- NaCl-type CdSe, +3.6% axial strain in the [111] direction: PBEsol average volume per atom 22.8 Å³/atom [experiment: unstrained CdSe (P63mc): volume 28.05 Å³/atom (diffraction)]
- GeO<sub>6</sub>SiSn [P1], +2.4% biaxial strain parallel to (010): rigid-ion Morse (force field) average volume per atom 16.9 Å³/atom
- WMoN2 [P63/mmc], -1.6% biaxial strain in the (0001) plane: PET-MAD-S 1.6 (machine-learned potential) average volume per atom 9.8 Å³/atom
- orthorhombic La<sub>2</sub>O<sub>5</sub>Ti, -1% biaxial strain parallel to (001): PET-MAD-S 1.6 (machine-learned potential) average volume per atom 15.4 Å³/atom [experiment: unstrained La2O5Ti (Pnma): volume 15.47 Å³/atom (diffraction)]